{"compound": "Ag-Zn-Al compound Ag2Zn5Al", "space_group": "#55", "method": "DFT (PBEsol)", "DOS near E_F (about ±0.4 eV) [states/eV per atom]": 0.315}
{"compound": "Ga2Sb4N3P3", "space_group": "#156", "method": "PET-MAD-S 1.6 (machine-learned potential)", "remark": "doubtful: the cell is unstable against strain in DFT", "elastic stiffness coefficient c11 [GPa]": 104.8, "elastic stiffness coefficient c12 [GPa]": 52.58, "elastic stiffness coefficient c13 [GPa]": 21.34, "elastic stiffness coefficient c33 [GPa]": 36.63, "elastic stiffness coefficient c44 [GPa]": -0.50}
{"compound": "ordered Mg1.5Zn0.5SnO3", "space_group": "#99", "system": "at 4.5 GPa", "method": "DD-r2SCANH", "calculated lowest direct bandgap [eV]": 3.012}
{"compound": "V-Pt compound VPt3", "space_group": "#59", "method": "hybrid DFT (HSE06)", "DOS near E_F (about ±0.2 eV) [states/eV per atom]": 0.502, "polycrystalline shear modulus in the Voigt-Reuss-Hill approximation [GPa]": 75.54, "Young's modulus (Voigt–Reuss–Hill average) [GPa]": 207.8, "relative total energy (Pm-3m phase taken as zero) [meV per atom]": 173.3, "Poisson's ratio (Voigt–Reuss–Hill average)": 0.376, "polycrystalline P-wave velocity [km s⁻¹]": 4.555}
{"compound": "LaZnGa", "space_group": "Imm2", "method": "DFT (PBEsol)", "DOS near E_F (about ±0.2 eV) [states/eV per atom]": 0.546}
{"compound": "ZrHg2Sb (zirconium mercury antimonide)", "space_group": "#119", "system": "-0.8% isotropic strain within the (001) plane", "method": "DFT (PBEsol)", "DOS near E_F (about ±0.2 eV) [states/eV per atom]": 0.495, "mean Fermi speed [10⁵ m/s]": 4.502, "total energy per atom referenced to zero strain [meV per atom]": 1.395, "⟨σ_∥⟩ (tension positive) [GPa]": -1.361}
{"compound": "ordered Sn0.1875Ge0.75Si0.0625", "space_group": "#156", "method": "SCAN+rVV10", "calculated band gap E_g [eV]": 0.00}
{"compound": "PtAgF6 (platinum silver fluoride)", "space_group": "#148", "system": "at 4 GPa", "method": "MVS", "DOS near E_F (about ±0.2 eV) [states/eV per atom]": 1.032}
{"compound": "BaZrN2", "space_group": "P4/nmm", "method": "hybrid DFT (HSE06)", "lattice constant a [Å]": 4.150, "unit cell dimension c [Å]": 8.405, "crystal density [g/cm^3]": 5.887, "⟨d_NN⟩ [Å]": 2.230, "min. N–1NN distance [Å]": 1.985, "distance from N to its farthest first-shell neighbor [Å]": 2.203, "experiment": "a = 4.161, c = 8.392 Å (powder, diffraction)"}
{"compound": "Ir-Pd compound IrPd7", "space_group": "#225", "method": "vdW-DF2", "bulk modulus B [GPa]": 128}
{"compound": "Ta-Ni-Pt compound Ta8Ni3Pt", "space_group": "#98", "method": "DFT (r2SCAN)", "ΔE_f [eV atom⁻¹]": -0.31}
{"compound": "Sr-Hg-Ga compound Sr4Hg3Ga", "space_group": "#25", "method": "DFT (r2SCAN)", "DOS near E_F (about ±0.2 eV) [states/eV per atom]": 0.858, "polycrystalline shear modulus in the Voigt-Reuss-Hill approximation [GPa]": 9.20, "Young's modulus (Voigt–Reuss–Hill average) [GPa]": 25.00, "Poisson's ratio (Voigt–Reuss–Hill average)": 0.358, "polycrystalline P-wave velocity [km s⁻¹]": 2.535, "polycrystalline shear wave velocity [km s⁻¹]": 1.192}